Calculated properties

1. trigonal Zn2Ni2WTi (P-3m1): MS0 V/N 12.8 Å³/atom
2. cubic AgCa2Si (Fm-3m): PET-OMAD-S (machine-learned potential) longitudinal wave velocity of the polycrystalline aggregate 4.330 km s⁻¹, shear sound speed (polycrystalline) 2.253 km s⁻¹, Debye characteristic temperature from elastic data 264.6 K
3. trigonal Mo5Ta (P-3m1): OFR2 V/N 15.8 Å³/atom
4. rhombohedral AgRb2Cs3Sb2 (R-3m): DFT (r2SCAN) lowest zone-center optical phonon frequency (negative if imaginary) 31.48 1/cm, mean clamped-ion dielectric constant 6.049, n∞ (orientational average) 2.459
5. orthorhombic HfGeO4 (Cmmm), (001) in-plane biaxial strain of +1%: hybrid DFT (HSE06) calculated Eg^dir 3.345 eV
6. orthorhombic W2CSi (Pmm2): DFT (r2SCAN) DOS within ~0.2 eV of EF 0.464 states/eV per atom, average vF 3.478 10⁵ m/s, free-carrier plasma energy averaged over all directions 3.768 eV, direction-averaged ρλ 14.84 10⁻¹⁶ Ω m²
7. tetragonal MoV (P4/nmm), superlattice with 2/2 periodicity: DFT (PBEsol) direction-averaged ρλ 6.268 10⁻¹⁶ Ω m², basal-plane resistivity scaling figure of merit (ρ0λ) 6.035 10⁻¹⁶ Ω m², ρ0λ along c 6.794 10⁻¹⁶ Ω m², Hill-averaged Poisson ratio 0.336, longitudinal wave velocity of the polycrystalline aggregate 6.413 km s⁻¹, shear sound speed (polycrystalline) 3.188 km s⁻¹
8. tetragonal Ni2Zr2Y (I4/mmm), at the lattice parameters of YTa2Ni2: MACE-MPA-0 (machine-learned potential) (remark: without LO-TO splitting) highest Γ-point phonon frequency 310 1/cm
9. SrYAgS2Se (Cmcm): DFT (PBEsol) calculated E_gap 1.45 eV
10. La3N2S (P-3m1): DFT (PBEsol) elastic tensor component C33 186.3 GPa, elastic tensor component C44 70.38 GPa, free-carrier plasma energy averaged over all directions 3.342 eV, ωp (basal plane) 3.935 eV, c-axis Drude plasma frequency 1.595 eV, direction-averaged ρλ 27.64 10⁻¹⁶ Ω m²
11. tetragonal SiS2 (P4_2/nmc): rev-vdW-DF2 (remark: without LO-TO splitting) highest Γ-point phonon frequency 630 1/cm; vs lab value: SiS2 (bulk chain structure of edge-sharing tetrahedra, Ibam): highest zone-centre phonon 630 cm⁻¹ (Raman)
12. rhombohedral Sn2CdPb2S5 (R-3m), (0001) in-plane biaxial strain of +0.75%: DFT (PBEsol) V/N 23.8 Å³/atom
13. Mn2AlIn3 (Fmmm): PET-OMat-S (machine-learned potential) GH 45.39 GPa, VRH Young's modulus 112.9 GPa, highest Γ-point phonon frequency of the simulation cell 296.5 1/cm, Hill-averaged Poisson ratio 0.243, longitudinal wave velocity of the polycrystalline aggregate 4.445 km s⁻¹, shear sound speed (polycrystalline) 2.588 km s⁻¹
14. trigonal IrLaCa (P3m1): DFT (PBEsol) formation energy -0.34 eV per atom
15. rhombohedral Ag3Ni2 (R-3m): DFT (PBEsol) lowest zone-center optical phonon frequency (negative if imaginary) 54.99 1/cm
16. rhombohedral Pd3Ca2Si (R-3m), (11-20) in-plane biaxial strain of -1%: PET-OMat-S (machine-learned potential) lowest zone-center optical phonon frequency (negative if imaginary) 82.86 1/cm
17. tetragonal InNaTe2 (P-4m2): hybrid DFT (HSE06) calculated E_gap 1.44 eV
18. tetragonal Mo5W2Zr (I4/mmm): PET-OMat-S (machine-learned potential) GH 94.23 GPa, VRH Young's modulus 248.8 GPa, elastic tensor component C11 354.0 GPa, elastic tensor component C12 196.0 GPa, elastic tensor component C13 149.0 GPa, elastic tensor component C33 381.7 GPa
19. trigonal Rh3P3ICl5 (P31m): rVV10 highest Γ-point phonon frequency of the simulation cell 557.9 1/cm, E_mix (ref. RhPCl2 and RhPI2, both P3m1) 4.752 meV atom⁻¹
20. orthorhombic LiPdSc2 (Immm): HISS V/N 18.5 Å³/atom
21. VAu4 (I4/mmm): MACE-MPA-0 (machine-learned potential) V/N 17.2 Å³/atom
22. rhombohedral Pt2NaSe3 (R-3m): hybrid DFT (HSE06) V/N 23.4 Å³/atom
23. tetragonal RuNi2Mo (P4/mmm): BEEF-vdW lowest zone-center optical phonon frequency (negative if imaginary) 119.7 1/cm
24. tetragonal GeSi2 (I4_1/amd): DFT (PBEsol) (remark: without LO-TO splitting) highest Γ-point phonon frequency 481 1/cm
25. V4W (R-3m): DFT (PBEsol) V/N 13.5 Å³/atom
26. rhombohedral AlIn3Se6 (R3), (0001) in-plane biaxial strain of -1.5%: SevenNet-0 (machine-learned potential) V/N 25.2 Å³/atom
27. SrMg2P2 (P-3m1), +0.8% uniaxial strain along [0001]: N12-SX calculated Eg^dir 2.971 eV, E_strain 0.423 meV atom⁻¹, σ (uniaxial, tension positive) 0.795 GPa
28. Ti2TaNbRu4 (P4/mmm): MACE-MPA-0 (machine-learned potential) bulk modulus 210 GPa
29. tetragonal Zn2Ru4ZrGe (P4/mmm): hybrid DFT (HSE06) DOS within ~0.2 eV of EF 0.640 states/eV per atom
30. monoclinic SnIn4O8 (C2/m): DFT (PBEsol) lowest zone-center optical phonon frequency (negative if imaginary) 61.43 1/cm
31. InGa4PAs4 (R3m): DFT (r2SCAN) density 5.152 g/cc, mean nearest-neighbour distance 2.458 Å, lattice constant a 4.036 Å, unit-cell parameter c 49.66 Å, ⟨d⟩ from the As site to its 4 NNs 2.479 Å
32. trigonal AlGaSc2N4 (P3m1): hybrid DFT (HSE06) calculated Eg^dir 3.991 eV